formula  space group  case  measured  method  result
intermetallic CuAl  P-6m2  Pb dopant on a Cu site (Pb_Cu), site fraction 1/18  -  r2SCAN  lattice constant a 2.794 Å; lattice constant c 4.115 Å; mean distance from the doped site to its 12 nearest neighbours 2.863 Å; change in volume per atom 4.927 %
intermetallic NaLi6Sc  R-3m  Zn dopant on a Li site (Zn_Li) (next to 4 Li, 1 Na and 3 Sc), site fraction 1/24  -  PBEsol  lattice constant a 4.950 Å; lattice constant c 24.71 Å; mean distance from the doped site to its 8 nearest neighbours 2.842 Å; change in volume per atom -1.560 %
RuAsP  Pmn21  Re dopant on a Ru site (Re_Ru), site fraction 1/8  -  PBE  lattice constant a 2.958 Å; lattice constant b 5.331 Å; lattice constant c 6.100 Å; mean distance from the doped site to its 6 nearest neighbours 2.449 Å; change in volume per atom 0.744 %
niobium tungsten sulfide (NbWS4)  P-6m2  P dopant on a S site (P_S) (next to 3 W), 2.78% P substitution  -  PBE+D3(BJ)  lattice constant a 3.229 Å; lattice constant c 11.94 Å; mean distance from the doped site to its 3 nearest neighbours 2.429 Å; change in volume per atom -0.163 %
B2 IrAl  Pm-3m  Ga dopant on an Al site (Ga_Al), site fraction 1/16  -  r2SCAN  lattice constant a 2.997 Å; mean distance from the doped site to its 8 nearest neighbours 2.603 Å; change in volume per atom 0.217 %
Cd2SeTe  Pmn21  Bi dopant on a Te site (Bi_Te), 25% Bi substitution  -  r2SCAN  lattice constant a 4.340 Å; lattice constant b 7.962 Å; lattice constant c 7.428 Å; mean distance from the doped site to its 4 nearest neighbours 2.849 Å; change in volume per atom 0.380 %
Sr2H3I  P-3m1  Te dopant on an I site (Te_I), site fraction 1/4  -  PBE  lattice constant a 4.256 Å; lattice constant c 7.648 Å; mean distance from the doped site to its 20 nearest neighbours 3.796 Å; change in volume per atom -0.572 %
ruthenium nickel germanide (RuNiGe2)  P21  -  -  PBEsol  lattice constant a 4.700 Å; lattice constant b 4.760 Å; lattice constant c 4.740 Å; density 9.553 g/cm³; mean distance to the nearest neighbour 2.425 Å; β of the conventional cell 90.10 °
β-cristobalite SiO2  I-42d  -  a = 5.07, c = 7.17 Å (β-cristobalite)  PBE  lattice constant a 5.043 Å; lattice constant c 7.383 Å
CuPt-ordered InGaSb2  -  -  -  PBE  lattice constant a 4.546 Å; lattice constant c 22.31 Å; density 5.342 g/cm³; mean distance to the nearest neighbour 2.741 Å; mean distance from Sb to its 4 nearest neighbours 2.787 Å
C  R-3m  -  C (lonsdaleite, P63/mmc): density = 3.51 g/cm³  rev-vdW-DF2  lattice constant a 2.465 Å; lattice constant c 20.43 Å; density 2.226 g/cm³; mean distance to the nearest neighbour 1.423 Å; mean spacing of the layers 3.406 Å
CSi7  Amm2  -  -  r2SCAN  lattice constant a 3.645 Å; lattice constant b 7.356 Å; lattice constant c 10.39 Å
alpha-WC  -  O dopant on a C site (O_C), (0001)-oriented, in-plane biaxial strain of -1.5%, 1 of 18 sites doped  -  PBEsol  lattice constant a 2.858 Å; lattice constant c 2.848 Å; mean distance from the doped site to its 6 nearest neighbours 2.206 Å; change in volume per atom 0.028 %
titanium oxide (TiO2)  I4/mmm  -  -  LDA  lattice constant a 8.587 Å; lattice constant c 3.746 Å
molybdenum vanadium sulfide (Mo3VS8)  P-6m2  Br dopant on a S site (Br_S) (site 2 of 4), 4.17% Br substitution  -  PBE+D3(BJ)  lattice constant a 3.150 Å; lattice constant c 24.06 Å; mean distance from the doped site to its 3 nearest neighbours 2.529 Å; change in volume per atom 0.983 %
WMoN2  P-3m1  -  -  PBEsol  lattice constant a 2.826 Å; lattice constant c 5.699 Å; density 12.96 g/cm³; mean distance to the nearest neighbour 2.164 Å; shortest distance between two atoms 2.161 Å
Hf2Ti4C3N3  P1  P substituting for C (site 3 of 3), 1 in 6  -  r2SCAN  lattice constant a 3.161 Å; lattice constant b 5.473 Å; lattice constant c 8.271 Å; mean distance from the doped site to its 6 nearest neighbours 2.332 Å; change in volume per atom 4.125 %
CuPt-ordered Ga2PAs  -  Sb dopant on an As site (Sb_As), site fraction 1/7  -  PBEsol  lattice constant a 3.946 Å; lattice constant c 19.36 Å; mean distance from the doped site to its 4 nearest neighbours 2.571 Å; change in volume per atom 1.827 %
wurtzite CuH  -  -  a = 2.89, c = 4.61 Å (wurtzite, X-ray and neutron diffraction), density = 6.39 g/cm³ (wurtzite)  PBEsol  lattice constant a 2.828 Å; lattice constant c 4.500 Å; density 6.878 g/cm³; mean distance to the nearest neighbour 1.717 Å; shortest distance between two atoms 1.717 Å
Hf2CN  C2/m  O dopant on a N site (O_N) (site 1 of 2), 25% O substitution  -  PBE  lattice constant a 12.31 Å; lattice constant b 3.214 Å; lattice constant c 11.08 Å; mean distance from the doped site to its 6 nearest neighbours 2.352 Å; change in volume per atom 0.224 %
intermetallic LaPtIn  P-62m  -  a = 7.699, c = 4.133 Å (hexagonal ZrNiAl-type, 300 K, powder XRD)  r2SCAN  lattice constant a 7.725 Å; lattice constant c 4.180 Å; density 10.35 g/cm³; mean distance to the nearest neighbour 2.957 Å; shortest distance between two atoms 2.821 Å
intermetallic TiCuAl3  P3m1  -  -  PBEsol  lattice constant a 4.160 Å; lattice constant c 5.420 Å; density 3.932 g/cm³; mean distance to the nearest neighbour 2.567 Å; shortest distance between two atoms 2.421 Å
wurtzite ZnS  P63mc  Br substituting for S, under -0.5% of biaxial strain in the (0001) plane, 25% Br  -  PBE  lattice constant a 3.827 Å; lattice constant c 6.971 Å; mean distance from the doped site to its 4 nearest neighbours 2.779 Å; change in volume per atom 10.20 %
Mo2PAs3  Cm  Si dopant on a P site (Si_P), site fraction 1/6  -  PBEsol  lattice constant a 8.921 Å; lattice constant b 3.240 Å; lattice constant c 7.626 Å; mean distance from the doped site to its 6 nearest neighbours 2.545 Å; change in volume per atom 0.127 %